DFT results

hcp nickel in P6₃/mmc, #194, [11̄00], [112̄0] shear strain component = +4.5%
functional: DFT-LDA
density of electronic states g(E) within roughly 0.2 eV on either side of the Fermi level: 1.980 states/eV per atom
mean Fermi velocity ⟨vF⟩: 1.995 10⁵ m/s
spin polarization near the Fermi level: -81.96 %
highest spin moment of any atom: 0.637 Bohr magnetons
strain-induced change in total energy: 7.137 meV per atom
τ_shear: 4.883 GPa
observed: unstrained Ni (Fm-3m): ordered moment 0.62 μB (for Ni, neutron scattering)

tetragonal Ir₃In in I4/mmm, #139
functional: GGA-PBEsol
remark: without LO-TO splitting
highest Γ-point phonon frequency: 213 cm^-1

rhombohedral Mg₃Cu₄S₅Se₂ in R3m, #160
functional: MACE-MPA-0 (machine-learned potential)
stiffness matrix element C44: 7.26 GPa
ν (Hill average): 0.391
longitudinal wave speed cL in a polycrystal: 4.507 km s⁻¹
shear sound speed (polycrystalline): 1.905 km s⁻¹
θD from elastic constants: 231.7 K

In4Ge2TeS in I-4
functional: DFT-LDA
formation energy: -0.16 eV/atom